- Tl3PO4 (P-3): r2SCAN+rVV10 computed band gap 2.81 eV
- BaNbO2N (Pmc21): HSE06 computed band gap 2.78 eV; vs lab value: BaNbO2N (alloy, Pm-3m): band gap 1.8 eV (optical absorption edge)
- Na2NiSe2 (Cmc2_1): HSE06 computed band gap 1.93 eV
- CdZnCl4 (I-4): HSE06 computed band gap 5.02 eV